Calculated properties

- NbNI, sheet: PBE+D3(BJ) work function 3.66 eV
- ordered Na<sub>0.5</sub>Li<sub>0.5</sub>Cl<sub>0.5</sub>I<sub>0.5</sub> (R3m): DFT-PBE computed band gap 3.32 eV
- rock-salt hafnium nitride: DFT-PBE lattice constant a 4.548 Å, density 13.59 g/cm³, mean distance to the nearest neighbour 2.274 Å, mean distance from Hf to its 6 nearest neighbours 2.274 Å; vs lab value: a = 4.52 Å (experimental value quoted from Structure Reports), density 13.9 g/cm³ (cubic)
- Ni<sub>7</sub>Si<sub>4</sub> (P-6m2): DFT-PBE density 6.824 g/cm³, mean distance to the nearest neighbour 2.317 Å, lattice constant a 3.863 Å, lattice constant c 9.853 Å, mean distance from Si to its 8 nearest neighbours 2.443 Å
- ordered W<sub>0.5</sub>Mo<sub>0.5</sub>STe (P3m1): PET-MAD-S 1.6+D3(BJ) (machine-learned potential) volume 21.1 Å³ per atom
- SnSSe, sheet, two layers, turned 180°, Se over S: PBE0@PBE computed smallest direct gap 2.515 eV
- BiSbSe<sub>2</sub>Te, freestanding sheet: DFT (LDA) ionization energy 5.65 eV
- GaSe, sheet, two layers, turned 180°, Se over Se: hybrid DFT (HSE06) computed band gap 2.66 eV
- GeBi<sub>2</sub>SeTe<sub>3</sub>, freestanding sheet, parallel bilayer, Se-on-Bi stacking: HSE03 (remark: doubtful: the step to a band edge, which was taken from another method's bands, may not hold here) computed band gap 0.00 eV
- Fe<sub>2</sub>CoRhN (P4/mmm), (2+2) SL: DFT-PBE density 8.479 g/cm³, mean distance to the nearest neighbour 2.051 Å, lattice constant a 3.837 Å, lattice constant c 15.30 Å, mean distance from Co to its 2 nearest neighbours 2.217 Å, mean distance from Rh to its 2 nearest neighbours 2.354 Å
- PtSe2, sheet, two layers, turned 180°, Se over a deeper Se: PBE+D3(BJ) binding energy of the two layers 0.514 J/m²
- SnZnTe<sub>2</sub>, freestanding sheet, bilayer, 180° twist, Te on top of Te: PBE+D3(BJ) (remark: doubtful) ionization energy 5.59 eV
- Ca<sub>2</sub>Bi (I4/mmm): DFT-PBE computed band gap 0.00 eV
- NaLiTe (P4/nmm): hybrid DFT (HSE06) computed band gap 3.16 eV
- ZnAlPS (R3m): SevenNet-l3i5 (machine-learned potential) volume 20.5 Å³ per atom
- W<sub>2</sub>ReMoSe<sub>8</sub> (P-6m2), (1+1) SL: DFT-PBE (remark: doubtful: it includes the strain energy of another functional's geometry) formation energy -0.42 eV per atom
- ordered PbSnSTe<sub>0.5</sub>Se<sub>0.5</sub> (Pm), (1+1) SL: DFT (r2SCAN) volume 28.6 Å³ per atom
- ordered Ge<sub>0.5</sub>Sn<sub>0.5</sub>S<sub>0.5</sub>Se<sub>0.5</sub> (P4/mmm): PET-OMat-S (machine-learned potential) elastic constant C44 17.89 GPa, highest zone-centre vibration of the computed cell 138.4 cm⁻¹, Poisson's ratio (Hill average) 0.289, longitudinal speed of sound in a polycrystal 4.316 km/s, transverse speed of sound in a polycrystal 2.352 km/s, elastic Debye temperature 270.4 K
- ordered NbS<sub>0.5</sub>Se<sub>0.5</sub>Te (P3m1): DFT (r2SCAN) (remark: doubtful: it includes the strain energy of another functional's geometry) formation energy -0.81 eV per atom
- SnSiCS, freestanding sheet, bilayer, 180° twist, Sn on top of Sn: LAK (remark: doubtful) work function 3.41 eV
- Hf<sub>2</sub>CN (P-6m2): DFT-PBEsol formation energy -1.36 eV per atom
- MoTe<sub>2</sub> (molybdenum ditelluride), freestanding sheet, bilayer, 180° twist, Te above a hollow site: rev-vdW-DF2 electron affinity 4.01 eV
- Sr2HfTaO6 (P4/mmm), 2 + 2 superlattice: MACE-MPA-0 (machine-learned potential) formation energy -3.28 eV per atom
- C15 HfNi2 (Fd-3m): DFT-PBE lattice constant a 6.927 Å, density 11.82 g/cm³, mean distance to the nearest neighbour 2.590 Å, mean distance from Ni to its 6 nearest neighbours 2.449 Å; vs lab value: a = 6.906 Å (diffraction)